First-principles data

Q: What does PBEsol give for a (110) surface slab of indium(III) antimonide (InSb) (about 9 Å thick)?
A: The lattice constant a is 4.594 Å, the lattice constant b is 6.496 Å, the mean distance to the nearest neighbour is 2.809 Å and the height between the outermost atoms is 7.580 Å.

Task: estimate the PBE result for W(Nb) in Li2BiNbO6 (R-3, rhombohedral) (1 in 4).
Answer: lattice constant a 5.267 Å, lattice constant c 14.59 Å, mean distance from the doped site to its 6 nearest neighbours 1.933 Å and change in volume per atom 0.724 %

Q: What does PBE give for SrI2 (Pnma)?
A: The lattice constant a is 12.57 Å, the lattice constant b is 5.035 Å and the lattice constant c is 8.513 Å.
When it is measured, a = 12.328, b = 4.92, c = 8.384 Å (diffraction, on the paper's own axes).

Q: What does PBE give for Ba substituting for K in K (Im-3m) (1 in 32)?
A: The lattice constant a is 5.273 Å, the mean distance from the doped site to its 8 nearest neighbours is 4.614 Å and the change in volume per atom is -0.291 %.

Task: estimate the PBEsol result for Cd2ZnS2Se (P3m1).
Answer: lattice constant a 4.053 Å and lattice constant c 20.21 Å

Q: What does PBEsol give for Sb substituting for Se (site 1 of 3) in Al2Se3 (Cc) (5.56% Sb)?
A: The lattice constant a is 11.75 Å, the lattice constant b is 6.739 Å, the lattice constant c is 7.252 Å, the mean distance from the doped site to its 2 nearest neighbours is 2.588 Å and the change in volume per atom is 0.940 %.

Task: estimate the rVV10 result for As(S) (next to 3 W) in WMoS2Te2 (P3m1, trigonal) (12.5% As).
Answer: lattice constant a 3.426 Å, lattice constant c 13.10 Å, mean distance from the doped site to its 3 nearest neighbours 2.569 Å and change in volume per atom 0.449 %

Task: estimate the PBE+D3(BJ) result for zinc silicon nitride (ZnSiN2) (R3m, rhombohedral).
Answer: lattice constant a 3.059 Å and lattice constant c 15.56 Å

Task: estimate the PBEsol result for TiNbO4 (Pmn2_1, orthorhombic).
Answer: lattice constant a 2.946 Å, lattice constant b 9.469 Å, lattice constant c 4.736 Å, density 5.146 g/cm³, mean distance to the nearest neighbour 1.971 Å and mean distance from Nb to its 6 nearest neighbours 2.027 Å

Task: estimate the PBE result for P(Si) (site 4 of 5) in ordered Si0.5Ge0.3Sn0.2 (Cm, monoclinic) (1 in 15).
Answer: lattice constant a 7.109 Å, lattice constant b 4.086 Å, lattice constant c 16.86 Å, mean distance from the doped site to its 4 nearest neighbours 2.515 Å and change in volume per atom -0.154 %

Q: What does PBEsol give for Al4BSb5 (Imm2)?
A: The lattice constant a is 4.204 Å, the lattice constant b is 21.22 Å, the lattice constant c is 6.007 Å, the density is 4.508 g/cm³, the mean distance to the nearest neighbour is 2.516 Å and the shortest distance between two atoms is 2.292 Å.

Q: What does PBE give for ilmenite cobalt metatitanate?
A: The lattice constant a is 5.050 Å, the lattice constant c is 14.00 Å, the density is 4.987 g/cm³, the mean distance to the nearest neighbour is 1.915 Å and the mean distance from Co to its 6 nearest neighbours is 2.092 Å.
In experiments on it, a = 5.066, c = 13.918 Å (ilmenite type, 298 K, X-ray diffraction) and the density is 4.987 g/cm³.

Task: estimate the PBE result for Sr substituting for Y in YNi5 (P6/mmm) (1 in 6).
Answer: lattice constant a 4.915 Å, lattice constant c 3.958 Å, mean distance from the doped site to its 18 nearest neighbours 3.088 Å and change in volume per atom 1.074 %

Q: What does PBE give for Ga2TiO5 (C2/c, monoclinic)?
A: The lattice constant a is 10.12 Å, the lattice constant b is 5.029 Å and the lattice constant c is 7.061 Å.

Q: What does PBEsol give for CaFeOS (P6_3mc, hexagonal) (remark: not the ground state)?
A: The lattice constant a is 3.726 Å and the lattice constant c is 10.89 Å.
Experiment gives it a = 3.752, c = 11.349 Å (293 K, diffraction).

Q: What does PBE give for ordered Mg0.5Zn0.5O (P3m1, trigonal)?
A: The lattice constant a is 3.296 Å, the lattice constant c is 10.43 Å, the density is 4.118 g/cm³, the mean distance to the nearest neighbour is 1.995 Å and the shortest distance between two atoms is 1.982 Å.